Computed values

| Crystal | Space group | Case | Theory | Remark | Result | experiment |
|---|---|---|---|---|---|---|
| cubic Ag<sub>3</sub>CdNiSe<sub>4</sub> | P-43m | -0.5% uniaxial deformation along [001] | PBE | - | calculated E<sub>g</sub> 0.0 eV | - |
| tetragonal Ca<sub>3</sub>HfTiO<sub>7</sub> | I4mm | - | PBEsol | - | heat of formation -3.2 eV per atom | - |
| monoclinic Ge<sub>5</sub>C<sub>7</sub> | Cm | (010) biaxial strain, ε = -0.75% | LDA | - | DOS near E<sub>F</sub> (about ±0.4 eV) 0.156 states/eV per atom | - |
| TeMoO6 | - | sheet | LDA | - | DOS near E<sub>F</sub> (about ±0.2 eV) 0.164 states/eV per atom | - |
| trigonal MgCo<sub>7</sub>O<sub>8</sub> | P3m1 | -0.75% uniaxial deformation along [0001] | rigid-ion Morse (force field) | not the ground state | total energy per atom referenced to zero strain 0.131 meV atom⁻¹; uniaxial tensile stress (negative in compression) -0.455 GPa | - |
| WMo3S8 | Pmm2 | - | PBE+D3(BJ) | - | longest S–neighbour distance in the first coordination sphere 2.406 Å | - |
| orthorhombic PdNi<sub>2</sub> | Immm | without spin polarization | WC | doubtful | DOS near E<sub>F</sub> (about ±0.4 eV) 2.070 states/eV per atom | - |
| cubic Ag<sub>2</sub>VNbO<sub>6</sub> | Fm-3m | - | WC | doubtful: it includes the strain energy of another functional's geometry | heat of formation -1.7 eV per atom | - |
| MnP-type FeAs | Pnma | (001) biaxial strain, ε = +1.6% | LDA | - | maximum spin magnetic moment on a single atom 1.242 μB | unstrained FeAs (MnP type, Pnma): ordered moment = 0.5 μB (for Fe, double-helical magnetic order) |
| 4H-SiC | - | initial structure: P63mc | PBE+D3 | doubtful: it includes the strain energy of another functional's geometry | heat of formation -0.3 eV per atom | formation enthalpy = -66.6 kJ/mol (4H) |
| tetragonal ScBa<sub>2</sub>BiO<sub>6</sub> | P4/mmm | - | r2SCAN | - | D<sub>calc</sub> 6.935 g/cm³; average nearest-neighbour interatomic distance 2.238 Å; lattice parameter along the a axis 4.219 Å; unit cell dimension c 8.403 Å; average nearest-neighbor distance at the 3-coordinate Ba site 2.842 Å | - |
| monoclinic AlB<sub>5</sub>N<sub>6</sub> | Cm | at 16 GPa | LDA | - | lattice parameter along the a axis 13.62 Å; unit-cell parameter b 2.577 Å; unit cell dimension c 4.240 Å; D<sub>calc</sub> 3.683 g/cm³; average nearest-neighbour interatomic distance 1.548 Å; shortest bond length from N to its first coordination sphere 1.471 Å | - |
| triclinic ReSSe | P-1 | +2% biaxial strain parallel to (001), zero out-of-plane strain | LDA | - | electron band mass 0.70 m₀ | - |
| hexagonal CdZnS<sub>2</sub> | P6<sub>3</sub>mc | P3m1-ordered, unlike-pair fraction 50% | PET-MAD-S 1.6 (machine-learned potential) | - | mean atomic volume 22 A^3/atom | - |
| hexagonal Ge<sub>2</sub>Sb<sub>2</sub>Te<sub>5</sub> | P-3m1 | (0001) biaxial strain, ε = -2.4% | rVV10 | - | total energy per atom referenced to zero strain 8.842 meV atom⁻¹; average in-plane stress (tensile positive) -1.936 GPa | - |
| tetragonal V<sub>4</sub>NbC<sub>5</sub> | I4/mmm | - | PBE | - | D<sub>calc</sub> 6.212 g/cm³; average nearest-neighbour interatomic distance 2.061 Å; lattice parameter along the a axis 3.005 Å; unit cell dimension c 21.12 Å; average nearest-neighbor distance at the 6-coordinate V site 2.113 Å | - |
| hexagonal BaLi<sub>2</sub> | P6/mmm | constrained to the BaAu<sub>2</sub> lattice | PBE | - | (ρλ)_ab 15.29 10⁻¹⁶ Ω m²; ρ × λ parallel to the c axis 26.26 10⁻¹⁶ Ω m² | - |
| InGaSSe | - | sheet, -1.5% biaxial strain in its plane | PBEsol | without LO-TO splitting | top zone-centre optical mode 320 cm-1 | - |
| CuAu-I-type PtMn | - | - | PBE | doubtful: the run may have ended in a false, metastable or unconverged electronic or spin state | DOS near E<sub>F</sub> (about ±0.4 eV) 0.525 states/eV per atom; maximum spin magnetic moment on a single atom 3.453 μB | ordered moment = 4.3 μB (for Mn, at room temperature) |
| trigonal GaAl<sub>2</sub>BN<sub>4</sub> | P3m1 | - | PET-OMAD-S (machine-learned potential) | - | K<sub>0</sub> 213 GPa | - |
| cubic SrZrFe<sub>4</sub> | F-43m | ferromagnetically ordered | PBE | doubtful | DOS near E<sub>F</sub> (about ±0.2 eV) 1.185 states/eV per atom; spin polarization ratio near the Fermi energy -31.54 % | - |
| mawbyite (H<sub>2</sub>PbFe<sub>2</sub>As<sub>2</sub>O<sub>10</sub>) | - | -3% biaxial strain parallel to (100), zero out-of-plane strain | PBE | doubtful | DOS near E<sub>F</sub> (about ±0.4 eV) 0.290 states/eV per atom; total energy per atom referenced to zero strain 14.71 meV atom⁻¹ | - |
| orthorhombic ZrSiO<sub>4</sub> | Cmmm | - | BLYP | - | calculated E<sub>g</sub> 1.3 eV | ZrSiO4 (I41/amd): band gap = 7.1 eV (estimate from synchrotron-excited luminescence spectra) |
| tetragonal Fe<sub>2</sub>Co<sub>5</sub> | I4/mmm | - | PET-OMat-S (machine-learned potential) | - | G<sub>H</sub> 60.77 GPa; E<sub>Hill</sub> 161.5 GPa; single-crystal elastic constant C11 275.1 GPa; single-crystal elastic constant C12 55.93 GPa; single-crystal elastic constant C13 137.0 GPa; single-crystal elastic constant C33 207.0 GPa | - |
| Li8PbO6 | R-3 | -2% biaxial strain in the (11-20) plane | PBEsol | - | unit cell dimension c 15.33 Å; D<sub>calc</sub> 4.413 g/cm³; average nearest-neighbour interatomic distance 1.915 Å; shortest bond length from O to its first coordination sphere 1.847 Å; longest O–neighbour distance in the first coordination sphere 2.217 Å; lattice strain perpendicular to the (11-20) planes 1.592 % | unstrained Li8PbO6 (R-3): a = 5.543, c = 15.63 Å (diffraction) |
| VZrS<sub>4</sub> | - | nanosheet | PBEsol | - | work function Φ 5.8 eV | - |
| Ti2Si3C5 | P3m1 | at 8 GPa | PBE | - | calculated E<sub>g</sub> 1.2 eV | - |
| tetragonal ScSbO<sub>4</sub> | I4<sub>1</sub>/amd | - | PBEsol | - | direction-averaged hole mass m<sub>h</sub> (harmonic mean) 1.665 m₀; G<sub>H</sub> 35.63 GPa; E<sub>Hill</sub> 99.02 GPa; single-crystal elastic constant C11 224.2 GPa; single-crystal elastic constant C12 88.19 GPa | - |
| monoclinic Sn<sub>4</sub>PbGe<sub>3</sub> | Pm | - | PBEsol | - | shortest bond length from Ge to its first coordination sphere 2.483 Å; longest Ge–neighbour distance in the first coordination sphere 2.704 Å | - |
| orthorhombic W<sub>3</sub>Re | Immm | -0.8% uniaxial deformation along [010] | PBEsol | - | mean atomic volume 15 A^3/atom | - |
| LaAl2BO6 | R32 | - | PBE | - | mean atomic volume 10 A^3/atom | - |
| tetragonal CuInGeS<sub>4</sub> | I-4 | +2.4% biaxial strain parallel to (001), zero out-of-plane strain | PBE | - | total energy per atom referenced to zero strain 5.328 meV atom⁻¹; average in-plane stress (tensile positive) 1.673 GPa | - |